Formula; Symmetry; Functional; Volume [Å^3/atom]; experiment
Ti₃RuZn₂; #123; r²SCAN; 14.9; -
BaMnPF; #129; r2SCAN+rVV10; 21.0; volume 20.75 Å³/atom (293 K, diffraction)
Ta₃Cr; #123; r²SCAN; 16.4; -
Sc₃Ir₂Cu; #65; PET-OMat-S (machine-learned potential); 17.0; -
CmCd3O4; Pm-3m; r²SCAN; 14.4; -
MgCdHg₈S₈Se₂; #5; PBEsol; 25.8; -
K₂Ag₂GeSe₄; #70; PBEsol; 26.7; -
BeAg2SnTe2S2; C2; PBEsol; 24.6; -
Ca₂Ag; #62; PET-OMAD-S (machine-learned potential); 31.9; -
Ru₄Rh₅; #139; r²SCAN; 13.6; -
Sc4Tl3InSe8; R-3m; MACE-MPA-0 (machine-learned potential); 26.5; -
SrPt2Si; P6222; PET-OMAD-S (machine-learned potential); 19.8; -
CsCdBiBr₆; #149; HSE06; 42.6; -
Na₂HOBr; #11; r2SCAN+D4; 16.4; -
TiNb₃Al₁₂; #229; r²SCAN; 15.6; -
Ir₂RhCo₃; #156; PBEsol; 12.4; -